First-principles data

## rhombohedral WS2 (tungsten disulphide) (R-3m, No. 166)
hybrid DFT (HSE06) results
theoretical smallest direct gap: 2.28 eV
measured: WS2 (P63/mmc): smallest direct gap 2.0 eV (300 K, A exciton transition energy, exciton binding not added)

## orthorhombic Al1 As1 Se1 Zn1 (Pmm2, No. 25)
hybrid DFT (HSE06) results
theoretical smallest direct gap: 1.85 eV
mass density: 4.43 g/cm3
energy relative to competing phases: 48 meV/atom

## monoclinic Cl1 Nb1 O4 (P2_1, No. 4)
DFT (PBEsol) results
theoretical smallest direct gap: 1.87 eV

## cubic K2 Sb1 Tl1 (Fm-3m, No. 225)
hybrid DFT (HSE06) results
theoretical smallest direct gap: 1.16 eV
mass density: 4.69 g/cm3

## orthorhombic Cs1 Se3 Y1 Zn1 (Cmcm, No. 63)
hybrid DFT (HSE06) results
theoretical smallest direct gap: 3.13 eV
measured: optical gap 2.41 eV (orthorhombic, (010) face)

## orthorhombic SnI2 (tin diiodide) (Pnma, No. 62)
hybrid DFT (HSE06) results
theoretical smallest direct gap: 2.83 eV
measured: SnI2 (layered 2H-PbI2 type (1T) monolayer, P-3m1): band gap 2.9 eV (monolayer, film, scanning tunnelling spectroscopy)

## orthorhombic Ba1 Cu1 Te3 Y1 (Cmcm, No. 63)
hybrid DFT (HSE06) results
theoretical smallest direct gap: 1.52 eV
mass density: 5.91 g/cm3
energy relative to competing phases: -39 meV/atom

## tetragonal Nb2O5 (niobia) (I-4, No. 82)
hybrid DFT (HSE06) results
theoretical smallest direct gap: 3.85 eV
measured: Nb2O5 (orthorhombic, Pbam): band gap 3.5 eV

## orthorhombic Al2 Ba3 F12 (Pnnm, No. 58)
hybrid DFT (HSE06) results
theoretical smallest direct gap: 9.21 eV

## rhombohedral Ca1 Ge3 Te4 (R3m, No. 160)
hybrid DFT (HSE06) results
theoretical smallest direct gap: 1.22 eV

## tetragonal Ag1 Br1 Cl1 Cs1 (P4/nmm, No. 129)
hybrid DFT (HSE06) results
theoretical smallest direct gap: 3.86 eV

## Li2SnSe3 (Cc)
hybrid DFT (HSE06) results
theoretical smallest direct gap: 2.17 eV

## rhombohedral Bi2 Cl1 In1 Se4 (R3m, No. 160)
hybrid DFT (HSE06) results
theoretical smallest direct gap: 1.50 eV

## trigonal Al3 La6 Li1 Se14 (P3, No. 143)
hybrid DFT (HSE06) results
theoretical smallest direct gap: 3.03 eV

## rhombohedral Li1 Na1 Pb2 Te3 (R3m, No. 160)
hybrid DFT (HSE06) results
theoretical smallest direct gap: 1.90 eV

## tetragonal LaNbO4 (lanthanum orthoniobate) (I4_1/amd, No. 141)
DFT (PBEsol) results
theoretical smallest direct gap: 4.29 eV
measured: LaNbO4 (monoclinic fergusonite, C2/c): band gap 4.35 eV (powder, UV-vis diffuse reflectance)

## WO3 (P21/c)
hybrid DFT (HSE06) results
theoretical smallest direct gap: 3.11 eV
measured: WO3 (monoclinic, P21/c): band gap 2.8 eV

## trigonal As2 Ca1 O6 (P-31m, No. 162)
hybrid DFT (HSE06) results
theoretical smallest direct gap: 6.01 eV

## monoclinic Al1 Bi2 Br1 Se4 (C2/m, No. 12)
hybrid DFT (HSE06) results
theoretical smallest direct gap: 2.01 eV

## hexagonal Cl1 Ga1 Te1 (P6_3mc, No. 186)
hybrid DFT (HSE06) results
theoretical smallest direct gap: 2.81 eV

## tetragonal Hg1 La2 O2 S2 (P4_2/nmc, No. 137)
hybrid DFT (HSE06) results
theoretical smallest direct gap: 2.66 eV
mass density: 6.58 g/cm3
energy relative to competing phases: 28 meV/atom

## rhombohedral Li1 Rb1 Sn2 Te3 (R3m, No. 160)
hybrid DFT (HSE06) results
theoretical smallest direct gap: 1.50 eV

## orthorhombic Cl2 F1 Sc1 (Immm, No. 71)
DFT (r2SCAN) results
theoretical smallest direct gap: 4.17 eV

## rhombohedral Ac1 H1 O1 (R-3m, No. 166)
hybrid DFT (HSE06) results
theoretical smallest direct gap: 4.84 eV

## trigonal I2 Pb3 S3 Sn1 (P3m1, No. 156)
hybrid DFT (HSE06) results
theoretical smallest direct gap: 1.01 eV

## LiLaSnS4 (Ama2)
hybrid DFT (HSE06) results
theoretical smallest direct gap: 3.47 eV

## NiAs-type manganese(II) selenide (P6_3/mmc, No. 194)
hybrid DFT (HSE06) results
theoretical smallest direct gap: 2.65 eV
measured: MnSe (F-43m): band gap 3.4 eV (film)

## MgWO4 (C2/m)
hybrid DFT (HSE06) results
theoretical smallest direct gap: 5.40 eV
measured: MgWO4 (P2/c): band gap 4.95 eV (77 K, excitation threshold of thermally stimulated luminescence)

## rhombohedral Ba2 Pd1 Te1 (R-3m, No. 166)
hybrid DFT (HSE06) results
theoretical smallest direct gap: 1.10 eV

## tetragonal As2 Se2 Si1 Zn3 (P-4m2, No. 115)
hybrid DFT (HSE06) results
theoretical smallest direct gap: 1.27 eV
mass density: 4.93 g/cm3
energy relative to competing phases: 33 meV/atom

## cubic double perovskite caesium silver antimony iodide
hybrid DFT (HSE06) results
theoretical smallest direct gap: 2.01 eV

## monoclinic Au2 O4 Zn1 (P2_1/c, No. 14)
hybrid DFT (HSE06) results
theoretical smallest direct gap: 2.72 eV